At the HSE06 level, MnGeO₄ (C2/m) (remark: doubtful: it includes the strain energy of another functional's geometry) shows an E_f of -1.55 eV atom⁻¹.

At the SevenNet-0 (machine-learned potential) level, CsNaBi₂Ti₄O₁₂ (Amm2) shows an E_f of -2.44 eV atom⁻¹.

At the PBEsol+SOC level, ilmenite-type nickel titanium oxide (at 12 GPa) shows a magnetization M of 0.40 μB/atom. Experiment gives NiTiO3 (R-3) at ambient pressure a saturation moment per atom of 0.446 μB (in a saturating field, 1.5 K, pulsed-field magnetisation).

According to r2SCAN, Cu₂AlGaSe₄ (I4̄) has a mean atomic volume of 21.7 A^3/atom.

According to rev-vdW-DF2, SrGe₂Sb₂ (R3̄m) (with the lattice vectors of SrSn₂Sb₂) has a computed bandgap of 0.00 eV.

According to r2SCAN, RbCuAlF6 (P312) has an E_f of -3.00 eV atom⁻¹.

At the PET-MAD-S 1.6 (machine-learned potential) level, TaSi2 (Cmcm) shows a shear modulus (VRH average) of 74.93 GPa, an isotropic Young's modulus in the Voigt–Reuss–Hill (VRH) scheme of 193.5 GPa, a Poisson's ratio (Voigt–Reuss–Hill average) of 0.291, a longitudinal wave speed cL in a polycrystal of 5.330 km s⁻¹, a polycrystalline shear wave velocity of 2.894 km s⁻¹ and a ΘD (elastic) of 392.7 K. As measured, TaSi2 (P6222) has a Young's modulus of 337 GPa (293 K) and a Poisson's ratio of 0.1892 (single crystal, resonant ultrasound spectroscopy). As measured, TaSi2 (P6422) has a shear modulus of 151 GPa (295 K, resonant ultrasound spectroscopy) and a Debye temperature of 552 K (from elastic constants by resonant ultrasound spectroscopy).

According to LDA, Hf₃Zr₃PtCu (R3) has a mean density of states in a window of roughly ±0.2 eV centred on EF of 1.230 states/eV per atom.

According to PET-OMat-S (machine-learned potential), VFe₂Al (Fm3̄m) ((001) in-plane biaxial strain of +1%, no out-of-plane cell relaxation) has a lowest zone-center optical phonon frequency (negative if imaginary) of 222.4 1/cm.

According to vdW-DF2, MgRh₄In₃ (Cmmm) (remark: doubtful: it includes the strain energy of another functional's geometry) has an E_f of -0.30 eV atom⁻¹.

According to LDA, Ti3Co3GeSi2 (P-6) has a mean density of states in a window of roughly ±0.2 eV centred on EF of 0.779 states/eV per atom.

At the DD-PBE0+SOC level, K₂CdSiTe₄ (Fmm2) (biaxially strained by +1.5% in the (010) plane) shows a computed bandgap of 1.36 eV.

At the BLYP level, Mo₃Pt₃Co₂ (Pmm2) ([001]–[100] shear strain: +4.5%) shows a mean density of states in a window of roughly ±0.2 eV centred on EF of 1.004 states/eV per atom, a spin polarization near the Fermi level of -20.33 % and a highest spin moment of any atom of 1.355 μ_B.

At the HSE06 level, NiAg₅In₄ (C2/m) (biaxially strained by +2.4% in the (001) plane) shows a mean density of states in a window of roughly ±0.2 eV centred on EF of 0.361 states/eV per atom and a mean in-plane normal stress in the tension-positive convention of 1.868 GPa.

According to GFN1-xTB (tight binding), Nb₈Re (I4/mmm) has a C44 of 53.29 GPa, a Poisson's ratio (Voigt–Reuss–Hill average) of 0.307, a longitudinal wave speed cL in a polycrystal of 4.144 km s⁻¹, a polycrystalline shear wave velocity of 2.186 km s⁻¹ and a ΘD (elastic) of 275.4 K.

According to SOGGA, RuNiPtAl (F4̄3m) has a computed bandgap of 0.00 eV.

At the evGW0@r2SCAN level, Mg₂HgZn₂Te₅ (I4̄m2) shows a computed minimum direct energy gap of 2.189 eV.

At the DSH level, C₄H₅N₃O₅ (P1̄) shows a computed minimum direct energy gap of 5.447 eV.

According to PBE0, ZnTl3AsSe4 (P1) has a computed bandgap of 1.35 eV.

According to r2SCAN, InGaAsSb (Pmmn) (remark: doubtful: it includes the strain energy of another functional's geometry) has an E_f of 0.00 eV atom⁻¹.

At the HSE06 level, Mg₆ZnGa₂ (P6̄2m) shows a mean density of states in a window of roughly ±0.2 eV centred on EF of 0.401 states/eV per atom.

According to vdW-DF-cx, WMo₃VC₅ (Amm2) has a mean density of states in a window of roughly ±0.2 eV centred on EF of 0.394 states/eV per atom.

According to PET-OMAD-S (machine-learned potential), Pb₆HgSTe₆ (R3m) has a mean atomic volume of 31.3 A^3/atom.

According to MACE-MPA-0 (machine-learned potential), Sc4Mn2Fe2Si3Ge (Pm) (-1.5% biaxial strain in the (010) plane) (remark: doubtful: it relaxed to a cell whose proportions differ from the given one's by over 8%) has a mean atomic volume of 15.2 A^3/atom.

At the LDA level, IrPtAg₂Al₄ (P4mm) (-1.5% axial strain in the [100] direction) shows a mean density of states in a window of roughly ±0.2 eV centred on EF of 0.307 states/eV per atom.

At the r2SCAN level, AuIn₂ (Pnma) (biaxially strained by -2% in the (010) plane) shows a mean atomic volume of 22.3 A^3/atom. Measurements on unstrained AuIn2 (Fm-3m) find a volume of 22.91 Å³/atom (diffraction).

According to optB88-vdW, HfRu5Si4 (P4/mmm) has a mean density of states in a window of roughly ±0.2 eV centred on EF of 0.316 states/eV per atom.

At the r2SCAN level, Cu4Ge2Se3S3 (Pmm2) (Pmm2 order with 56% unlike pairs) shows a mean atomic volume of 19.9 A^3/atom.

According to HSE06, CsKZn2As2 (P-3m1) has a computed bandgap of 1.04 eV.

At the optB88-vdW level, AgAuZnSiS₄ (I4̄) (biaxially strained by +2% in the (001) plane) shows a computed minimum direct energy gap of 0.884 eV.

At the PBEsol level, Ag₂CoSiTe₄ (I4̄2m) (biaxially strained by +0.8% in the (001) plane) shows a mean atomic volume of 27.6 A^3/atom.

At the r2SCAN level, La2Pd (Pnma) shows a crystallographic density Dx of 7.266 g/cm3, an average nearest-neighbour interatomic distance of 2.882 Å, a lattice constant a of 7.336 Å, a b of 5.241 Å, a c lattice constant of 9.136 Å and an average distance from the Pd site to its 7 nearest neighbors of 3.109 Å.